DFT results

Crystal & Symmetry & System & Functional & Remark & Result & measured \\
\hline
Na$_{6}$ZnO$_{4}$ & #186 & - & HSE06 hybrid DFT & - & theoretical band-gap energy 3.2 eV & - \\
Fe3Co4Ge2 & P-3m1 & (01-12) surface & RPBE & - & electron work function 4.2 eV & - \\
SnGe$_{23}$O$_{48}$ & #5 & - & r2SCANh & - & theoretical band-gap energy 5.1 eV & - \\
Sr2NiRh3 & R-3m & - & r2SCAN meta-GGA & - & K$_{0}$ 106 GPa & - \\
In$_{2}$TeS$_{2}$ & #109 & - & r2SCAN+rVV10 & - & E$_{f}$ -0.6 eV atom⁻¹ & - \\
Co$_{2}$CrIn & #225 & - & r2SCAN meta-GGA & - & E$_{f}$ 0.2 eV atom⁻¹ & - \\
sodium trititanate & #11 & - & r2SCAN meta-GGA & - & magnetic moment per atom 0.0 Bohr magnetons per atom & - \\
Ce5Ga2Ge & I4/mcm & - & r2SCAN meta-GGA & - & crystallographic density D$_{x}$ 7.05 g/cc; energy above the lowest-energy combination of other phases 13 meV/atom; E$_{coh}$ 4.25 eV atom⁻¹; DOS at the Fermi level 1.22 per eV per atom & - \\
Zr$_{3}$Sb$_{4}$O$_{12}$ & #37 & - & HSE06 hybrid DFT & - & E$_{f}$ -2.3 eV atom⁻¹ & - \\
ScHf3Si4 & Pm & - & r2SCAN+rVV10 & - & crystallographic density D$_{x}$ 8.45 g/cc; energy above the lowest-energy combination of other phases 14 meV/atom; E$_{coh}$ 6.31 eV atom⁻¹; DOS at the Fermi level 0.40 per eV per atom & - \\
Y$_{16}$CoSe$_{15}$S$_{16}$ & #1 & - & r2SCAN meta-GGA & the magnetic order is undecided & maximum local magnetic moment 1.91 Bohr magnetons; magnetization 0.02 T; spin polarization ratio at the Fermi energy (absolute value) 4 %; energy of the lowest non-ferromagnetic order relative to the ferromagnetic state 0.0 meV per magnetic atom & - \\
SrAs$_{2}$O$_{6}$ & #162 & - & an estimate of Ce³⁺'s light (r2SCAN+U ΔSCF and a learned potential's force constants, scaled to measurement) & - & estimated E$_{em}$ (Ce³⁺, 5d→4f) 3.54 eV & - \\
Ag8Ga7AlO16 & P1 & - & r2SCANh & - & theoretical band-gap energy 1.6 eV & - \\
YAg$_{2}$Al$_{3}$ & #191 & neutral Al vacancy & r2SCAN meta-GGA & - & vacancy-induced Δμ$_{tot}$ 0.00 Bohr magnetons & - \\
GaZr4N3 & P63/mmc & - & r2SCAN meta-GGA & - & theoretical band-gap energy 0.0 eV & - \\
GaAl$_{4}$Sb$_{5}$ & #44 & - & G₀W₀@r2SCAN (with r2SCAN's spin-orbit coupling added) & - & theoretical minimum direct band gap (G0W0+SOC) 1.80 eV; smallest vertical gap minus band gap by single-shot GW including spin-orbit effects 0.23 eV & - \\
3R-niobium disulfide & - & spin polarisation off & r2SCAN+D4 & - & E$_{f}$ -1.2 eV atom⁻¹ & NbS2 (phase not stated): formation enthalpy = -356 kJ/mol (298.15 K) \\
rutile titanium dioxide & #136 & - & r2SCAN meta-GGA & - & theoretical minimum direct energy gap 2.22 eV & smallest direct gap = 3.2 eV (rutile) \\
MgZn$_{3}$Te$_{4}$ & #121 & - & HSE06+D3 & - & theoretical band-gap energy 2.6 eV & MgZn3Te4 (alloy, F-43m): band gap = 2.4 eV (UV-vis-NIR transmittance) \\
UPt & #63 & (010) surface & r2SCAN meta-GGA & - & electron work function 3.6 eV & - \\
Pd$_{4}$SnAs & #62 & - & r2SCAN meta-GGA & - & magnetic moment per atom 0.0 Bohr magnetons per atom & - \\
MgInGaO$_{4}$ & #160 & - & HSE06 hybrid DFT & - & E$_{f}$ -2.1 eV atom⁻¹ & - \\
Hf$_{3}$Al$_{4}$C$_{6}$ & #166 & - & r2SCAN, for its lowest face & - & surface energy γ 1.17 J m-2; work function 4.15 eV & - \\
In2O2(TeO3) & P21/c & - & r2SCAN meta-GGA & - & atomic volume 15 A^3/atom & - \\
TaV$_{2}$ Laves phase & #227 & (100) surface & r2SCAN meta-GGA & - & surface energy 3.0 J m-2 & - \\
TlSc$_{24}$In$_{7}$S$_{48}$ & #146 & - & r2SCANh & - & E$_{f}$ -1.8 eV atom⁻¹ & - \\
Na16Pt7GeH16F64 & C2/m & - & HSE06 hybrid DFT & - & theoretical E$_{g}$^SOC 4.59 eV & - \\
CuCdVO$_{4}$ & #63 & - & r2SCAN+rVV10 & - & modulus of rigidity (G) 36 GPa; modulus of elasticity 99 GPa & - \\
Rb$_{2}$InGe$_{4}$As$_{7}$ & #8 & (100) surface & r2SCAN+rVV10 & - & surface energy 0.3 J m-2 & - \\
Ho$_{2}$GaSi & #11 & - & r2SCAN meta-GGA & - & atomic volume 22 A^3/atom & - \\
Sc$_{2}$GeS & #141 & - & HSE06 hybrid DFT & - & theoretical band-gap energy 0.0 eV & - \\
bytízite (Cu$_{3}$SbSe$_{3}$) & - & - & HSE06 hybrid DFT & - & HSE06 hole complexity factor 1.2; smallest eigenvalue of the HSE06 hole effective mass tensor 0.32 m0; largest principal hole effective mass (HSE06) 1.21 m0; smallest HSE06 direct gap between the top two valence bands near the band edge 0.11 eV; assured valence-band Fermi surface complexity factor N$_{v}$*K* from HSE06 1.2; assured valence-band density of states effective mass at the HSE06 level 0.66 m0 & - \\